Q: What does revPBE give for the (001) surface of Cd2As3I (C2/c) (7.8 Å film) (remark: doubtful: it includes the strain energy of another functional's geometry)?
A: The surface energy γ is 0.4 J/m².

Q: What does AM05 give for orthorhombic TiAl (Pmmm) (remark: doubtful: it includes the strain energy of another functional's geometry)?
A: The heat of formation is -0.2 eV per atom.
As measured, TiAl (P4/mmm) has a formation enthalpy of -72.81 kJ/mol.

Q: What does DFT-LDA give for Fe substituting for Ni (site 5 of 5) in Pt3Ni5Si8 (Pm) (1 in 10)?
A: The electronic DOS in a window of about ±0.4 eV centered on the Fermi energy is 0.295 states/eV per atom.

Task: estimate the revPBE result for orthorhombic Ni₂Si.
Answer: electronic DOS in a window of about ±0.4 eV centered on the Fermi energy 0.420 states/eV per atom